Calculated properties

## Mg4Zn4S7Se in No. 156, biaxially strained by -1.5% in the (10-10) plane
MACE-MPA-0 (machine-learned potential) results
strain energy per atom: 3.145 meV per atom
half-trace of the in-plane stress tensor (compression negative): -1.523 GPa

## Pb5Te2I6 in No. 12
SCAN results
conduction-band effective mass: 0.47 mₑ

## W2NiPt intermetallic in No. 25, at 2 GPa
DFT-r2SCAN results
a: 2.695 angstrom
b: 4.361 angstrom
lattice constant c: 4.828 angstrom
ρ: 18.19 g/cm^3
avg. NN distance rNN: 2.679 angstrom
average of the 12 shortest interatomic distances from the W site: 2.721 angstrom

## VSnTiS6 in Cm
vdW-DF-cx results
remark: doubtful
average DOS within approximately ±0.2 eV of the Fermi level: 0.394 states/eV per atom

## lanthanum cobalt hydride (LaCoH5) in No. 71, at 8 GPa
DFT-PBEsol results
mean atomic volume: 8 Å³/atom

## Ga5Al2As4Bi3 in No. 160
PET-OMAD-S (machine-learned potential) results
elastic stiffness constant C44: 23.26 GPa
Poisson's ratio (Hill): 0.286
polycrystalline longitudinal elastic wave velocity vl: 3.719 km/s
isotropic aggregate VS: 2.037 km/s
Debye temperature from elastic constants: 227.1 K

## NiHgC6N6 in No. 225
MACE-MPA-0 (machine-learned potential) results
lowest zone-center optical phonon frequency (negative if imaginary): -98.92 1/cm

## BaSrZr2O6 in R3m
DFT-HSE06 results
remark: doubtful: the result may have an error that comes from the set-up or the analysis
conduction-band effective mass: 0.59 mₑ

## sodium plutonium oxide (Na3PuO4) in No. 69, biaxially strained by +1.2% in the (001) plane
DFT-PBEsol results
mean atomic volume: 13 Å³/atom
measured: unstrained Na3PuO4 (Fmmm): volume 13.32 Å³/atom (298 K, diffraction)

## NaLiLuSbS4 in No. 10
revTPSS results
mh* (harmonic average over directions): 0.361 mₑ

## zinc-blende MgSe, biaxially strained by +3% in the (001) plane
DFT-HSE06 results
ρ: 3.219 g/cm^3
avg. NN distance rNN: 2.589 angstrom
min. Se–1NN distance: 2.589 angstrom
longest Se bond length in the first coordination shell: 2.589 angstrom
out-of-plane strain ε⊥ for the (001) orientation: -4.377 %
measured: unstrained MgSe (cubic): density 4.2 g/cm³

## NbWMn4 intermetallic in No. 164, (0001) plane strained biaxially by +3%, remaining dimensions unchanged
r2SCAN+SOC results
strain energy per atom: 42.93 meV per atom
half-trace of the in-plane stress tensor (compression negative): 17.16 GPa